Neutral Ga_i in monoclinic Ga2AlPAs2 (#5) (48-atom cell) was studied in HSE06 hybrid DFT, where its calculated maximum gap around the Fermi energy equals 1.526 eV and its calculated HOMO-LUMO energy gap ΔEHL equals 0.000 eV.

Within r2SCAN meta-GGA, Zn_Ag in tetragonal BaAg2F8 (#97) (1 in 6) (remark: doubtful) is found to have a calculated maximum gap around the Fermi energy of 1.369 eV.

Re_Al in rhombohedral perovskite lanthanum aluminate (1 in 8) was studied in DD-r2SCANH (remark: doubtful), where its calculated maximum gap around the Fermi energy equals 2.935 eV. Experiment gives undoped LaAlO3 (R-3c) a band gap of 5.6 eV (single crystal, optical measurement).

Neutral Cd_Hg (site 1 of 3) in tetragonal ordered Mg0.125Cd0.125Hg0.75S (#111) (32-atom cell) was studied in N12-SX, where its calculated maximum gap around the Fermi energy equals 1.208 eV and its calculated HOMO-LUMO energy gap ΔEHL equals 1.208 eV.

M'-yttrium tantalate was studied in HSE06 hybrid DFT, where its calculated maximum gap around the Fermi energy equals 5.765 eV and its calculated HOMO-LUMO energy gap ΔEHL equals 5.765 eV. Measurements on it find an optical gap of 5.1 eV (at an unstated temperature, from absorption and luminescence, on a powder).

Within DD-PBE0, neutral Cd_Zn (next to 1 S and 3 Se) in trigonal Cd2ZnSSe2 (#156) (36-atom cell) is found to have a calculated maximum gap around the Fermi energy of 1.721 eV and a calculated HOMO-LUMO energy gap ΔEHL of 1.721 eV.

Within ωB97X, I_Cl (2-fold site) in tetragonal K2NaIrCl6 (#87) (1 in 18) is found to have a calculated maximum gap around the Fermi energy of 8.456 eV and a calculated HOMO-LUMO energy gap ΔEHL of 8.456 eV.

Within DFT (PBEsol), Ge_Al (site 3 of 4) in monoclinic ordered Sc0.5Al0.5N (#6) (1 in 8) is found to have a calculated maximum gap around the Fermi energy of 2.451 eV and a calculated HOMO-LUMO energy gap ΔEHL of 0.000 eV.

Within DFT (PBEsol), I_Br in vacancy-ordered double perovskite cesium tellurium bromide (1 in 24) is found to have a calculated maximum gap around the Fermi energy of 1.748 eV and a calculated HOMO-LUMO energy gap ΔEHL of 1.748 eV. Measurements on undoped Cs2TeBr6 (Fm-3m) find an optical gap of 2.68 eV (powder, UV-visible absorption).

cubic antiperovskite Sr3NBi was studied in r2SCAN+rVV10, where its calculated maximum gap around the Fermi energy equals 0.540 eV and its calculated HOMO-LUMO energy gap ΔEHL equals 0.540 eV. Experimentally, it has a band gap of 0.89 eV (powder, diffuse reflectance).

rhombohedral Ca2AuO2Br (#166) was studied in DD-r2SCANH, where its calculated maximum gap around the Fermi energy equals 5.012 eV and its calculated HOMO-LUMO energy gap ΔEHL equals 5.012 eV.

Within rVV10, S substituting for O (site 1 of 3) in USeO5 (P21/m) (1 in 20) is found to have a calculated maximum gap around the Fermi energy of 1.493 eV and a calculated HOMO-LUMO energy gap ΔEHL of 1.493 eV.

Within HISS, scheelite-type scandium vanadate is found to have a calculated maximum gap around the Fermi energy of 4.943 eV and a calculated HOMO-LUMO energy gap ΔEHL of 4.943 eV. In experiments on ScVO4 (I41/amd), the optical gap is 3.49 eV (77 K, lowest band of the luminescence excitation spectrum).

Within HSE06 hybrid DFT, Se_Br in tetragonal lithium bromide (LiBr) (#136) (1 in 16) is found to have a calculated maximum gap around the Fermi energy of 3.320 eV, a calculated HOMO-LUMO energy gap ΔEHL of 1.978 eV, a net spin magnetic moment per cell of 1 μB and a maximum site-projected spin moment of 0.522 μB. As measured, undoped LiBr (NaCl structure, Fm-3m) has a band gap of 7.6 eV.

Pb substituting for Ag in AgAlO2 (Pna21) (1 in 8) was studied in HSE06 hybrid DFT, where its calculated maximum gap around the Fermi energy equals 2.798 eV and its calculated HOMO-LUMO energy gap ΔEHL equals 0.000 eV. Experimentally, undoped AgAlO2 (Pna21) has a band gap of 2.95 eV (powder).

Within HSE06 hybrid DFT, monoclinic Rb2AcYSe4 (#10) is found to have a calculated maximum gap around the Fermi energy of 3.019 eV and a calculated HOMO-LUMO energy gap ΔEHL of 3.019 eV.

Within HSE06 hybrid DFT, Zn_In (site 4 of 5) in monoclinic TlIn5S6 (#11) (1 in 20) is found to have a calculated maximum gap around the Fermi energy of 1.497 eV and a calculated HOMO-LUMO energy gap ΔEHL of 0.000 eV.

Se_Zn in ilmenite zinc metastannate (1 in 8) was studied in OFR2, where its calculated maximum gap around the Fermi energy equals 1.492 eV and its calculated HOMO-LUMO energy gap ΔEHL equals 0.215 eV. Measurements on undoped ZnSnO3 (R-3) find a band gap of 3.7 eV (powder, optical absorption).

Within DFT (PBEsol), neutral Va_Mg in rhombohedral MgGa2SnO6 (#146) (40-atom cell) is found to have a calculated maximum gap around the Fermi energy of 2.163 eV and a calculated HOMO-LUMO energy gap ΔEHL of 0.090 eV.

Within WC, neutral As_i in monoclinic HfAsO4F (#12) (28-atom cell) (remark: doubtful) is found to have a calculated maximum gap around the Fermi energy of 1.421 eV.

Within BEEF-vdW, neutral Va_Se in cubic NaAg3ZrSe4 (#215) (36-atom cell) is found to have a calculated maximum gap around the Fermi energy of 1.678 eV and a calculated HOMO-LUMO energy gap ΔEHL of 1.678 eV.

monoclinic ordered AgBS0.5Se1.5 (#5) was studied in HSE06 hybrid DFT, where its calculated maximum gap around the Fermi energy equals 2.595 eV and its calculated HOMO-LUMO energy gap ΔEHL equals 2.595 eV.

Zr_Ti in monoclinic titanium trisulfide (TiS3) (#11) (1 in 8) was studied in GFN1-xTB (tight binding) (remark: doubtful), where its calculated maximum gap around the Fermi energy equals 0.608 eV and its calculated HOMO-LUMO energy gap ΔEHL equals 0.608 eV. As measured, undoped TiS3 (P21/m) has a band gap of 1.07 eV (optical absorption).

Within HSE06 hybrid DFT, tetragonal Zn2SnSe4 (#121) is found to have a calculated maximum gap around the Fermi energy of 2.057 eV and a calculated HOMO-LUMO energy gap ΔEHL of 2.057 eV.